First-principles data

Experimentally, CuSeO3 (Pnma) at ambient pressure has a saturation moment per atom of 0.14 μB (powder, magnetometry). At the r2SCAN+D3(BJ) level, CuSeO3 in P-1 (at 4 GPa) (remark: not the ground state) shows a magnetic moment of 0.20 μB per atom.

At the r2SCAN+rVV10 level, rhombohedral Ir<sub>2</sub>NiPt<sub>2</sub> in R-3m shows a magnetic moment of 0.25 μB per atom.

According to r²SCAN, orthorhombic SnMoGe<sub>2</sub> in Pmc2<sub>1</sub> (same cell size and shape as SnPbGe<sub>2</sub>) has a magnetic moment of 0.50 μB per atom.

At the HISS level, trigonal SrGdZn<sub>2</sub>Ga<sub>2</sub> in P-3m1 shows a magnetic moment of 1.19 μB per atom.

At the HSE level, trigonal Mn<sub>3</sub>VSe<sub>8</sub> in P-3m1 shows a magnetic moment of 0.84 μB per atom.

At the DFT-LDA level, triclinic CuGeF<sub>6</sub> in P-1 (-1.5% isotropic strain within the (001) plane) shows a magnetic moment of 0.12 μB per atom.

According to DFT-LDA, rhombohedral copper chromium diselenide in R3m (at a pressure of 5 GPa) has a magnetic moment of 0.75 μB per atom.

According to PBEsol+SOC, orthorhombic platinum manganese in Pmma (remark: not the ground state) has a magnetic moment of 2.14 μB per atom.

According to r²SCAN, tetragonal PdNi<sub>8</sub> in I4/mmm has a magnetic moment of 0.72 μB per atom.

According to HISS, cubic MnRu<sub>2</sub>Bi in Fm-3m has a magnetic moment of 1.10 μB per atom.

At the r2SCAN+SOC level, B19 TiAu in Pmma (biaxially strained by +1.5% in the (001) plane, cell otherwise fixed) shows a magnetic moment of 0.59 μB per atom.

At the BEEF-vdW level, D019 WCo<sub>3</sub> ([0001] axis strained uniaxially by -2%) shows a magnetic moment of 0.23 μB per atom.

According to r2SCAN+SOC, tetragonal SrCo<sub>2</sub>In<sub>2</sub> in I4/mmm (same cell size and shape as SrIr<sub>2</sub>In<sub>2</sub>) has a magnetic moment of 0.63 μB per atom.

According to PBEsol+U, hexagonal CsNdS<sub>2</sub> in P6<sub>3</sub>/mmc has a magnetic moment of 0.75 μB per atom.

At the r²SCAN level, monoclinic VMn<sub>2</sub> in C2/m (remark: doubtful) shows a magnetic moment of 1.37 μB per atom.

At the AM05 level, cubic ordered Zr<sub>0.5</sub>Ti<sub>0.5</sub>Fe<sub>2</sub> in F-43m (remark: doubtful) shows a magnetic moment of 0.94 μB per atom.

At the GGA-PBEsol level, cubic WMnMoAl in F-43m (same cell size and shape as WMnFeAl) shows a magnetic moment of 0.00 μB per atom.

According to HSE, tetragonal Nb<sub>2</sub>MoCo in P4/mmm ([001] axis strained uniaxially by +2.4%) has a magnetic moment of 0.36 μB per atom.

At the AM05+U+SOC level, hexagonal Ce<sub>2</sub>AuZnSi<sub>2</sub> in P-6m2 shows a magnetic moment of 0.15 μB per atom.

At the LAK level, tetragonal Hf<sub>4</sub>WCr in P4/mmm shows a magnetic moment of 0.25 μB per atom.

According to PBEsol+SOC, monoclinic Cu<sub>2</sub>CoCrO<sub>4</sub> in C2/m has a magnetic moment of 0.00 μB per atom.

According to LAK, AlB2-type chromium diboride has a magnetic moment of 0.72 μB per atom.

At the HSE level, tetragonal MnAl<sub>2</sub>Te<sub>4</sub> in I-42m (+3.38% shear deformation between [001] and [110]) shows a magnetic moment of 0.00 μB per atom.

According to AM05, tetragonal FeAu in P4/nmm has a magnetic moment of 1.35 μB per atom.

According to HSE, anti-ThCr2Si2-type Gd<sub>2</sub>BiO<sub>2</sub> (+1% [001] uniaxial strain, lateral dimensions fixed) has a magnetic moment of 2.80 μB per atom.

At the AM05 level, tetragonal Mn<sub>2</sub>GaGe in I4mm (remark: doubtful: the result may owe much to the strain of another method's geometry) shows a magnetic moment of 1.38 μB per atom.

According to r2SCAN+D3(BJ), Re3S3SeTe2 in Cm has a magnetic moment of 0.11 μB per atom.

At the HSE level, tetragonal Ti<sub>4</sub>NbCu<sub>3</sub> in P4/mmm shows a magnetic moment of 0.45 μB per atom.

According to DFT-LDA, Pt7Ni in Fm-3m (remark: doubtful) has a magnetic moment of 0.19 μB per atom.

At the GGA-PBEsol level, monoclinic MoF<sub>2</sub>Cl<sub>2</sub> in P2/c (at a pressure of 4.5 GPa) shows a magnetic moment of 0.07 μB per atom.

According to HISS, Co2Si in Fm-3m (remark: doubtful) has a magnetic moment of 0.39 μB per atom.

At the r²SCAN level, NiSnO3 in R-3 (-1.5% uniaxial strain along [11-20]) shows a magnetic moment of 0.40 μB per atom.